With mBEEF, we obtain for MgScB4 [Pmmm] (1 + 1 superlattice) a theoretical band-gap energy of 0.00 eV.

Calculations on AgNaS [F$\bar{4}$3m] with PBEsol+D3(BJ) yield a formation energy from the elements of -0.60 eV/atom.

Calculations on Al$_{4}$ScCuO$_{8}$ [R3m] with DFT (PBEsol) yield a formation energy from the elements of -2.77 eV/atom.

Calculations on MoTaSiC$_{3}$ [P3m1] with HISS yield a theoretical band-gap energy of 0.00 eV.

Calculations on AgPdO2 [Pmmm] with rMS-RPBEl yield a volume of 14.0 Å³/atom.

Calculations on Rb$_{4}$SeS$_{5}$ [Cm] with PET-MAD-S 1.6 (machine-learned potential) yield a formation energy from the elements of -0.99 eV/atom.

As measured, unstrained SiC (2H, P63mc) has a band gap of 3.3 eV (indirect). Calculations on 10H-silicon carbide [P3m1] (+0.5% [0001] uniaxial strain) with HSE06 hybrid DFT yield a theoretical band-gap energy of 2.91 eV.

With HSE06 hybrid DFT, we obtain for TiSi (titanium monosilicide) [Cmcm] a softest optical mode frequency at q = 0 (negative if unstable) of 189.0 cm-1.

Calculations on Pd$_{4}$Mo [R$\bar{3}$m] with DFT-LDA yield a density of electronic states g(E) within roughly 0.2 eV on either side of the Fermi level of 1.328 states/eV per atom.

Calculations on Ti$_{4}$ZrC$_{5}$ [I4/m] (at the lattice parameters of TaTi$_{4}$C$_{5}$) with DFT-LDA yield a density of electronic states g(E) within roughly 0.2 eV on either side of the Fermi level of 0.150 states/eV per atom.

With r2SCAN meta-GGA, we obtain for ZnCd$_{4}$S$_{4}$Se [R3m] (+3.6% biaxial strain parallel to (0001), zero out-of-plane strain) a theoretical band-gap energy of 1.33 eV.

With HSE06 hybrid DFT, we obtain for Sn$_{3}$Rh$_{2}$IrMn$_{3}$Ti$_{3}$ [Imm2] a formation energy from the elements of -0.29 eV/atom.

Calculations on SnReS3Se [P3m1] with vdW-DF2 yield a formation energy from the elements of -0.17 eV/atom.

With DFT (PBEsol), we obtain for ZnMg$_{5}$Te$_{6}$ [P$\bar{3}$1m] (+2% [0001] uniaxial strain, lateral dimensions fixed) a softest optical mode frequency at q = 0 (negative if unstable) of 50.79 cm-1.

With HSE06 hybrid DFT, we obtain for Cd5S4Se [R3m] (at 4 GPa) a volume of 24.6 Å³/atom.

With DFT (PBEsol), we obtain for WNbGe$_{2}$Si$_{2}$ [Cmmm] a room-temperature resistivity of 14.2 μΩ-cm.

With DFT (PBEsol), we obtain for SrTa2Si2C [P4/mmm] (on the lattice of SrMo2Si2C) a c-axis resistivity–mean free path product of 38.48 10⁻¹⁶ Ω m².

With MS0, we obtain for IrCuAl4 [R-3m] a formation energy from the elements of -0.48 eV/atom.

Calculations on ScHfIr2 [P4/mmm] with r2SCAN meta-GGA yield a formation energy from the elements of -1.06 eV/atom.

With HSE06+D3(BJ), we obtain for VNaOCl$_{4}$ [C2] (remark: doubtful) an average electron effective mass of 2.51 m0.

With HSE06 hybrid DFT, we obtain for CsTlTiF6 [P312] a theoretical E$_{g}$^dir of 5.305 eV.

With DFT-LDA, we obtain for TiBaLi$_{2}$O$_{4}$ [I$\bar{4}$2m] (+1.5% [001] uniaxial strain, lateral dimensions fixed) a strain energy per atom of 1.057 meV/atom and a uniaxial stress (+ tensile, − compressive) of 1.979 GPa.

When CaMoO4 (I41/a) is measured, the band gap is 4.5 eV (tetragonal scheelite, single crystal, optical absorption). With DFT-LDA, we obtain for scheelite-type calcium molybdate a theoretical E$_{g}$^dir of 3.376 eV.

As measured, unstrained Ta (Im-3m) has an electron–phonon coupling constant of 0.73 (tunnelling). With DFT (PBEsol), we obtain for Ta [Im-3m] (+2.25% shear strain between [110] and [001]) a dimensionless electron–phonon coupling λ$_{el}$-ph of 0.967 and a mean free path of electrons at 300 K of 3.589 nm.

Calculations on Nb$_{5}$WC$_{6}$ [P$\bar{6}$m2] with DFT-LDA yield a theoretical band-gap energy of 0.00 eV.

With DFT (PBEsol), we obtain for Rh$_{2}$RuLaB [P4/mmm] a room-temperature resistivity of 18.9 μΩ-cm.

As measured, unstrained TiO2 (P42/mnm) has a volume of 10.41 Å³/atom (diffraction). With GFN1-xTB (tight binding), we obtain for titanium dioxide(B) (+1.5% [001] uniaxial strain) a volume of 10.6 Å³/atom.

Calculations on Y$_{3}$AsS$_{2}$ [P$\bar{3}$m1] with DFT (PBEsol) yield a compression modulus of 95 GPa.

Calculations on HgCd$_{4}$S$_{4}$Te [I$\bar{4}$m2] with Stillinger-Weber (force field) yield a compression modulus of 58 GPa.

With DFT (PBEsol), we obtain for CuPt-ordered AlGaAs$_{2}$ (remark: without LO-TO splitting) a highest optical phonon frequency at Γ of 358 cm-1.

Calculations on ZnFe$_{2}$CrN [P4/mmm] with optB88-vdW yield a density of electronic states g(E) within roughly 0.2 eV on either side of the Fermi level of 0.879 states/eV per atom, a degree of spin polarisation around E$_{F}$ of -38.17 % and a highest spin magnetic moment among all atomic sites of 1.945 μB.

With optPBE-vdW, we obtain for NbWSSe3 [P3m1] a volume of 21.7 Å³/atom.